Simulation summary

| Formula | Space group | Case | Theory | Remark | Result | experiment |
|---|---|---|---|---|---|---|
| ordered Sc0.5Ga0.5N | C2, No. 5 | at the lattice parameters of ScInN2 | GGA-PBE | - | mean NN distance 2.140 Å; average of the 6 shortest interatomic distances from the Ga site 2.312 Å | - |
| indium gallium nitride InGa2N3 | Cm, No. 8 | +2% (100) biaxial strain | GLLB-SC | - | reciprocal of the direction-averaged inverse hole effective mass 0.290 m_e | - |
| rock salt titanium carbide | - | pressure: 3 GPa | PET-OMat-S (machine-learned potential) | - | mean atomic volume 10.1 Å3/atom | TiC (Fm-3m) at ambient pressure: volume = 10.13 Å³/atom (diffraction) |
| hafnium tin oxide Hf3SnO8 | Amm2, No. 38 | (001) in-plane biaxial strain of +3.6%, no out-of-plane cell relaxation | LDA | - | strain-induced change in total energy 50.02 meV atom⁻¹; average in-plane stress (tensile positive) 19.65 GPa | - |
| palladium carbide Pd4C | Pm-3m, No. 221 | - | PET-OMat-S (machine-learned potential) | - | lowest zone-centre optic mode frequency (negative when imaginary) -117.8 cm⁻¹ | - |
| titanium tin sulfide TiSn2S6 | - | free-standing 2D crystal, +1.5% in-plane biaxial strain | GGA-PBEsol | - | ionization potential (IP) 6.48 eV | - |
| GST124 | - | free-standing 2D crystal, +3% in-plane biaxial strain | PET-OMAD-S (machine-learned potential) | - | strain-induced change in total energy 9.367 meV atom⁻¹; avg. in-plane σ_2D (tension > 0) 2.182 N/m | - |
| K2NiF4-type MnO4Sr2 | - | - | r²SCAN | - | lattice parameter along the a axis 3.787 Å; c 12.52 Å; density 5.442 g cm⁻³; mean NN distance 2.084 Å | a = 3.79, c = 12.43 Å (K2MgF4 type) |
| gallium phosphide | - | - | HSE06@PBE | - | computed energy band gap 2.26 eV | band gap = 2.35 eV (sphalerite, 298 K) |
| C4Ge2Si3Sn3 | Cm, No. 8 | - | PET-OMAD-S (machine-learned potential) | - | lowest zone-centre optic mode frequency (negative when imaginary) 19.80 cm⁻¹ | - |
| BiPb2TaO6 | C2/m | - | GGA-PBEsol | - | m_e* 0.43 m_e | - |
| MoS6Se2W3 | Imm2, No. 44 | - | PET-MAD-S 1.6+D3(BJ) (machine-learned potential) | - | lowest zone-centre optic mode frequency (negative when imaginary) 15.35 cm⁻¹ | - |
| AsSe2TeY | - | free-standing 2D crystal | HSE | doubtful | CBM depth below vacuum 5.57 eV | - |
| LaLiO8Te2 | I-4, No. 82 | - | SevenNet-0 (machine-learned potential) | without LO-TO splitting | highest phonon wavenumber at q = 0 (without LO–TO splitting) 721 cm⁻¹ | - |
| Ta2W2Se7Te | P1 | +0.8% uniaxial strain along [001] | r2SCAN+D3(BJ) | - | density 8.855 g cm⁻³ | - |
| BBiO4 | I-4, No. 82 | - | PET-OMat-S (machine-learned potential) | - | mean atomic volume 14.7 Å3/atom | - |